Calculations on CeFe8Si4 (I4/mmm) with r²SCAN yield a largest site-resolved magnetic moment of 2.69 μ_B, a saturation magnetisation μ_0M_s of 1.27 T and an absolute spin polarisation at the Fermi level of 54 %.
With r²SCAN, we obtain for Na$_{3}$MgNi$_{4}$O$_{8}$ (P2/m, No. 10) (remark: the magnetic order is undecided) a largest site-resolved magnetic moment of 1.59 μ_B, a saturation magnetisation μ_0M_s of 0.23 T and an energetic preference for ferromagnetism over the lowest-lying alternative ordering of -36 meV per magnetic atom.
Calculations on LuCoSi (P63mc) with r²SCAN yield a largest site-resolved magnetic moment of 1.24 μ_B, a saturation magnetisation μ_0M_s of 0.00 T, an absolute spin polarisation at the Fermi level of 0.0 % and an energetic preference for ferromagnetism over the lowest-lying alternative ordering of -59 meV per magnetic atom.
Calculations on Li3MnCrO5 (C2/m) with r2SCAN+U yield a largest site-resolved magnetic moment of 2.64 μ_B, a saturation magnetisation μ_0M_s of 0.00 T and an energetic preference for ferromagnetism over the lowest-lying alternative ordering of -15 meV per magnetic atom.
With r²SCAN, we obtain for WPN$_{3}$ (P$\bar{6}$2m, No. 189) (remark: the magnetic order is undecided) a largest site-resolved magnetic moment of 1.41 μ_B, a saturation magnetisation μ_0M_s of 0.14 T, an absolute spin polarisation at the Fermi level of 62 % and an energetic preference for ferromagnetism over the lowest-lying alternative ordering of -3 meV per magnetic atom.
Calculations on Y$_{3}$NiSi$_{3}$ (Imm2, No. 44) with r²SCAN yield a largest site-resolved magnetic moment of 0.11 μ_B, a saturation magnetisation μ_0M_s of 0.06 T, an absolute spin polarisation at the Fermi level of 20 % and an energetic preference for ferromagnetism over the lowest-lying alternative ordering of 8 meV per magnetic atom.
Calculations on NaV$_{2}$Se$_{4}$ (Pnnm, No. 58) with r²SCAN yield a largest site-resolved magnetic moment of 1.39 μ_B, a saturation magnetisation μ_0M_s of 0.00 T and an energetic preference for ferromagnetism over the lowest-lying alternative ordering of -65 meV per magnetic atom.
Calculations on NaBa$_{2}$CmTe$_{4}$ (I4/mmm, No. 139) with r²SCAN yield a largest site-resolved magnetic moment of 6.86 μ_B, a saturation magnetisation μ_0M_s of 0.00 T and an energetic preference for ferromagnetism over the lowest-lying alternative ordering of -4 meV per magnetic atom.
Calculations on Li$_{2}$NpO$_{3}$ (Cmmm, No. 65) with r²SCAN yield a largest site-resolved magnetic moment of 2.59 μ_B, a saturation magnetisation μ_0M_s of 0.00 T and an energetic preference for ferromagnetism over the lowest-lying alternative ordering of -2 meV per magnetic atom.
With r2SCAN+U, we obtain for Mg$_{7}$Mn$_{2}$O$_{9}$ (P$\bar{3}$1m, No. 162) a largest site-resolved magnetic moment of 4.23 μ_B, a saturation magnetisation μ_0M_s of 0.00 T and an energetic preference for ferromagnetism over the lowest-lying alternative ordering of -39 meV per magnetic atom.
Calculations on CeCrOsO6 (P312) with r2SCANh yield a largest site-resolved magnetic moment of 2.38 μ_B, a saturation magnetisation μ_0M_s of 0.00 T and an energetic preference for ferromagnetism over the lowest-lying alternative ordering of -31 meV per magnetic atom.
With r2SCAN+U, we obtain for CrF$_{4}$ (I4$_{1}$, No. 80) a largest site-resolved magnetic moment of 1.55 μ_B, a saturation magnetisation μ_0M_s of 0.33 T and an energetic preference for ferromagnetism over the lowest-lying alternative ordering of 2 meV per magnetic atom.
With r²SCAN, we obtain for SrNi$_{5}$ (F$\bar{4}$3m, No. 216) a largest site-resolved magnetic moment of 1.11 μ_B, a saturation magnetisation μ_0M_s of 0.46 T, an absolute spin polarisation at the Fermi level of 79 % and an energetic preference for ferromagnetism over the lowest-lying alternative ordering of 39 meV per magnetic atom.
Calculations on NpPdSn (P$\bar{6}$2m, No. 189) with PBE yield a largest site-resolved magnetic moment of 3.70 μ_B, a saturation magnetisation μ_0M_s of 0.70 T, an absolute spin polarisation at the Fermi level of 78 % and an energetic preference for ferromagnetism over the lowest-lying alternative ordering of 1 meV per magnetic atom.
Calculations on Zr2IBr3 (R3) with r2SCAN+rVV10 (remark: the magnetic order is undecided) yield a largest site-resolved magnetic moment of 0.24 μ_B, a saturation magnetisation μ_0M_s of 0.04 T and an energetic preference for ferromagnetism over the lowest-lying alternative ordering of 0.0 meV per magnetic atom.
Calculations on Ba3Zr2Os2O12 (P63/mmc) with r²SCAN yield a largest site-resolved magnetic moment of 1.00 μ_B, a saturation magnetisation μ_0M_s of 0.00 T and an energetic preference for ferromagnetism over the lowest-lying alternative ordering of -73 meV per magnetic atom.
Calculations on V2Zn4O (P-3m1) with r²SCAN yield a largest site-resolved magnetic moment of 1.55 μ_B, a saturation magnetisation μ_0M_s of 0.00 T, an absolute spin polarisation at the Fermi level of 0.0 % and an energetic preference for ferromagnetism over the lowest-lying alternative ordering of -170.8 meV per magnetic atom.
With PBEsol, we obtain for CoNi$_{14}$In$_{7}$ (Amm2, No. 38) (remark: the magnetic order is undecided) a largest site-resolved magnetic moment of 1.32 μ_B, a saturation magnetisation μ_0M_s of 0.00 T, an absolute spin polarisation at the Fermi level of 0.0 % and an energetic preference for ferromagnetism over the lowest-lying alternative ordering of -1 meV per magnetic atom.
With r²SCAN, we obtain for Nb$_{2}$Co$_{3}$Ga (P6$_{3}$/mmc, No. 194) a largest site-resolved magnetic moment of 1.90 μ_B, a saturation magnetisation μ_0M_s of 0.91 T, an absolute spin polarisation at the Fermi level of 10 % and an energetic preference for ferromagnetism over the lowest-lying alternative ordering of 36 meV per magnetic atom.
Calculations on RbCu2F5 (Pmc21) with r²SCAN yield a largest site-resolved magnetic moment of 0.72 μ_B, a saturation magnetisation μ_0M_s of 0.00 T and an energetic preference for ferromagnetism over the lowest-lying alternative ordering of -75 meV per magnetic atom.
Calculations on Y$_{3}$FeAl$_{3}$Ge$_{2}$ (P$\bar{6}$2m, No. 189) with r²SCAN yield a largest site-resolved magnetic moment of 2.09 μ_B, a saturation magnetisation μ_0M_s of 0.00 T, an absolute spin polarisation at the Fermi level of 0.0 % and an energetic preference for ferromagnetism over the lowest-lying alternative ordering of -197 meV per magnetic atom.
With r2SCAN+U, we obtain for MnZrV$_{2}$O$_{8}$ (P2, No. 3) a largest site-resolved magnetic moment of 4.11 μ_B, a saturation magnetisation μ_0M_s of 0.46 T and an energetic preference for ferromagnetism over the lowest-lying alternative ordering of 1 meV per magnetic atom.
With r2SCAN+U, we obtain for SrFeAlO4 (P63) a largest site-resolved magnetic moment of 3.72 μ_B, a saturation magnetisation μ_0M_s of 0.00 T and an energetic preference for ferromagnetism over the lowest-lying alternative ordering of -4 meV per magnetic atom.
With r2SCAN+U, we obtain for BiMnVO$_{5}$ (P$\bar{1}$, No. 2) a largest site-resolved magnetic moment of 4.17 μ_B, a saturation magnetisation μ_0M_s of 0.00 T and an energetic preference for ferromagnetism over the lowest-lying alternative ordering of -1 meV per magnetic atom.
With r²SCAN, we obtain for U$_{2}$TaWN$_{6}$ (C2/m, No. 12) a largest site-resolved magnetic moment of 1.29 μ_B, a saturation magnetisation μ_0M_s of 0.00 T, an absolute spin polarisation at the Fermi level of 0.0 % and an energetic preference for ferromagnetism over the lowest-lying alternative ordering of -13 meV per magnetic atom.
Calculations on LiNiFeCl6 (Pnn2) with r2SCAN+U yield a largest site-resolved magnetic moment of 4.05 μ_B, a saturation magnetisation μ_0M_s of 0.00 T and an energetic preference for ferromagnetism over the lowest-lying alternative ordering of -50 meV per magnetic atom.
With r2SCAN+U, we obtain for BaY$_{2}$NiO$_{5}$ (Immm, No. 71) a largest site-resolved magnetic moment of 1.61 μ_B, a saturation magnetisation μ_0M_s of 0.00 T and an energetic preference for ferromagnetism over the lowest-lying alternative ordering of -57 meV per magnetic atom.
Calculations on GdRh$_{6}$InB$_{2}$ (Fm$\bar{3}$m, No. 225) with r²SCAN yield a largest site-resolved magnetic moment of 7.05 μ_B, a saturation magnetisation μ_0M_s of 0.48 T, an absolute spin polarisation at the Fermi level of 5 % and an energetic preference for ferromagnetism over the lowest-lying alternative ordering of 16 meV per magnetic atom.
Calculations on AlVMo$_{2}$O$_{6}$ (R$\bar{3}$, No. 148) with r2SCAN+U (remark: the magnetic order is undecided) yield a largest site-resolved magnetic moment of 1.66 μ_B, a saturation magnetisation μ_0M_s of 0.22 T and an energetic preference for ferromagnetism over the lowest-lying alternative ordering of -266 meV per magnetic atom.
With PBE, we obtain for CaMn$_{2}$As$_{2}$ (P$\bar{3}$m1, No. 164) a largest site-resolved magnetic moment of 3.48 μ_B, a saturation magnetisation μ_0M_s of 0.00 T, an absolute spin polarisation at the Fermi level of 0.0 % and an energetic preference for ferromagnetism over the lowest-lying alternative ordering of -278.8 meV per magnetic atom.
Calculations on RbFeS$_{2}$ (Immm, No. 71) with r²SCAN yield a largest site-resolved magnetic moment of 3.24 μ_B, a saturation magnetisation μ_0M_s of 0.00 T and an energetic preference for ferromagnetism over the lowest-lying alternative ordering of -572 meV per magnetic atom. Measurements on RbFeS2 (C2/c) find an ordered moment of 1.83 μB (for Fe, ordered moment quoted from Bronger and co-workers).
With r²SCAN, we obtain for TiCrSi (P4/nmm, No. 129) a largest site-resolved magnetic moment of 2.51 μ_B, a saturation magnetisation μ_0M_s of 0.00 T, an absolute spin polarisation at the Fermi level of 0.0 % and an energetic preference for ferromagnetism over the lowest-lying alternative ordering of -179 meV per magnetic atom.